Computed values

formula & space group & theory & average volume per atom [Å³ per atom] & expt. \\
\hline
PBr2Cl & No. 19 & r2SCAN+D4 & 31.2 & - \\
BaIn2SnS6 & C2/m & DFT (PBE) & 28.4 & - \\
Cs2P3 & No. 69 & HSEsol & 34.8 & volume 35.29 Å³/atom (diffraction) \\
Zn2Pt3S2 & No. 166 & DFT (r2SCAN) & 16.9 & - \\
NaIrSe2 & R-3m & r2SCAN+rVV10 & 20.1 & - \\
Rb2K2Lu4Nb2O13 & C2/c & DFT (r2SCAN) & 15.1 & - \\
NiAsP & No. 9 & DFT (PBE) & 16.5 & - \\
ScCN2F & No. 10 & DFT (r2SCAN) & 14.1 & - \\